According to DFT-PBEsol, ZnMoN2 in P6_3/mmc has a formation energy of -0.41 eV atom⁻¹.
According to r2SCAN+D3(BJ)-ATM, Al4GaP3Se3 in Pmm2 (remark: without LO-TO splitting) has a highest phonon wavenumber at q = 0 (without LO–TO splitting) of 464 cm^-1.
According to DFT-r2SCAN, SrMg4Sc in F-43m (+0.8% uniaxial strain along [110]) (remark: without LO-TO splitting) has a highest phonon wavenumber at q = 0 (without LO–TO splitting) of 320 cm^-1.
According to DFT-PBEsol, Sc3YAl2N6 in P-3m1 has a mean atomic volume of 10.7 Å3/atom.
According to DD-r2SCANH, HCl in Cmc21 (at 1 GPa) has a calculated direct band gap of 9.726 eV.
According to DFT-r2SCAN, corundum-type In2O3 (+1.5% biaxial strain in the (11-20) plane, other dimensions held) has an energy relative to the unstrained structure of 6.595 meV atom⁻¹ and an average in-plane stress (σxx + σyy)/2 (tensile > 0) of 5.342 GPa.
At the PET-OMat-S (machine-learned potential) level, CsPdBr3 in C2/m shows a mean atomic volume of 40.7 Å3/atom.
At the DFT-r2SCAN level, Cd5Sn3Se8 in R-3m (+3% biaxial strain in the (0001) plane, other dimensions held) shows an average nearest-neighbor distance of 2.933 angstrom, a shortest center-to-vertex distance in the Se coordination polyhedron of 2.900 angstrom and a longest Se bond length in the first coordination shell of 3.034 angstrom.
According to DFT-r2SCAN, MgCd3O4 in Pmmm (remark: without LO-TO splitting) has a highest phonon wavenumber at q = 0 (without LO–TO splitting) of 504 cm^-1.
According to DFT-r2SCAN, FeAu7 in Fm-3m (remark: not the ground state; without LO-TO splitting) has a highest phonon wavenumber at q = 0 (without LO–TO splitting) of 155 cm^-1.
At the DFT-HSE06 level, CaAsH in P2_1/m (on the lattice of SrAsH) shows a calculated energy gap of 1.49 eV.
At the DFT-HSE06 level, Mg3BN3 in P4/mmm (started as Pmmm) (remark: doubtful: it includes the strain energy of another functional's geometry) shows an energy per atom referenced to the P4/mmm structure of -0.02 meV atom⁻¹.
At the DFT-HSE06 level, YGaAl2 in P4/mmm shows a calculated energy gap of 0.00 eV.
At the DFT-r2SCAN level, IrRhIn2 in P4/mmm shows a basal-plane ρλ of 13.24 10⁻¹⁶ Ω m² and a ρλ along the c-axis of 18.22 10⁻¹⁶ Ω m².
At the DFT (LDA) level, Cs2SiP2 in Ibam shows a mean atomic volume of 30.3 Å3/atom. As measured, it has a volume of 32.66 Å³/atom (diffraction).
At the HSE06+D3(BJ) level, ZrPt3S3Se5 in Pm shows a calculated direct band gap of 0.830 eV and a directionally averaged hole effective mass (harmonic mean) of 0.546 m0.